First-principles data

We ran CHGNet 0.3.0 (machine-learned potential) on rutile GeO2 in P42/mnm (-2.4% biaxial strain in the (001) plane) and found that its atomic volume is 9 Å^3/atom. In the lab, unstrained GeO2 (P42/mnm) shows a volume of 9.20 Å³/atom (diffraction). We ran LDA on GaAlP2 in P-4m2 (+1.2% biaxial strain in the (110) plane) and found that its atomic volume is 20 Å^3/atom.